Simulation summary

When TlCdF3 (P3m1) is calculated with hybrid DFT (HSE06), the calculated energy band gap is 3.22 eV.
When C₂NS₅Cl (P1) is calculated with hybrid DFT (HSE06), the calculated energy band gap is 1.62 eV.
We ran r2SCAN+rVV10 on KMnTaCl₇ (P4₂/mmc) and found that its max. AM spin splitting is 0.11 eV, its average AM spin splitting is 0.041 eV and its E(lowest non-altermagnetic order) − E(lowest altermagnetic order) is 6.3 meV per magnetic atom.
When MnO (P4₂/mnm) is calculated with r2SCAN+U+rVV10, the V/N is 13.8 A^3/atom. In experiments on MnO (Fm-3m), the volume is 11.02 Å³/atom (diffraction).
We ran r2SCAN+U on Cr₂ThSi₂O₈ (P422) and found that its maximum local magnetic moment is 2.79 μ_B, its magnetic polarization J is 0.00 T and its magnetic energy difference ΔE = E_other − E_FM (lowest-energy other order) is -414 meV per magnetic atom.
When FrRbHfF6 (Cm) is calculated with DFT (r2SCAN), the V/N is 22.7 A^3/atom.
When vulcanite (CuTe) (Pmmn) is calculated with DFT-PBEsol, the density is 7.21 g cm⁻³ and the Fermi-level density of states is 0.36 per eV per atom. In experiments on it, the density is 7.09 g/cm³ (orthorhombic, 298 K).
When Ta₅WTe₂ (P4mm) (compare: mixture) is calculated with PBEsol against the same mixture, the PBEsol energy relative to the mixture of competing phases is 39 meV per atom.
When BiVO₄ (P2₁/m) is calculated with DFT-PBE, the V/N is 14.1 A^3/atom. Experiment gives BiVO4 (Pbcn) a volume of 13.46 Å³/atom (diffraction).
When RbMnBr₃ (Cmcm) is calculated with r2SCAN+U, the heat of formation is -1.56 eV atom⁻¹.
We ran r2SCAN+rVV10 on Ba3PdS5 (P63/mcm) and found that its V/N is 24.5 A^3/atom.
We ran DFT (r2SCAN) on NdZn₂Ga₂ (I4/mmm) and found that its density is 7.34 g cm⁻³ and its Fermi-level density of states is 0.266 per eV per atom.
When KBiFe₂O₅ (R3) is calculated with r2SCAN+U, the V/N is 15.2 A^3/atom.
We ran DFT (r2SCAN) on ordered Na₀.₅Li₀.₅BO₂ (P2₁/c) and found that its density is 2.45 g cm⁻³, its E_compound − E_competing phases is 29 meV per atom and its cohesive energy is 5.77 eV atom⁻¹.
We ran hybrid DFT (HSE06) on Cu₃VO₄ (I-42m) and found that its calculated energy band gap is 1.82 eV. In the lab, it shows an optical gap of 1.17 eV (roughly, at an unstated temperature, by diffuse reflectance, on a powder).
We ran DFT (r2SCAN) on RhSi (P4/mmm) and found that its heat of formation is -0.53 eV atom⁻¹. In experiments on RhSi (P213), the formation enthalpy is -122.17 kJ/mol.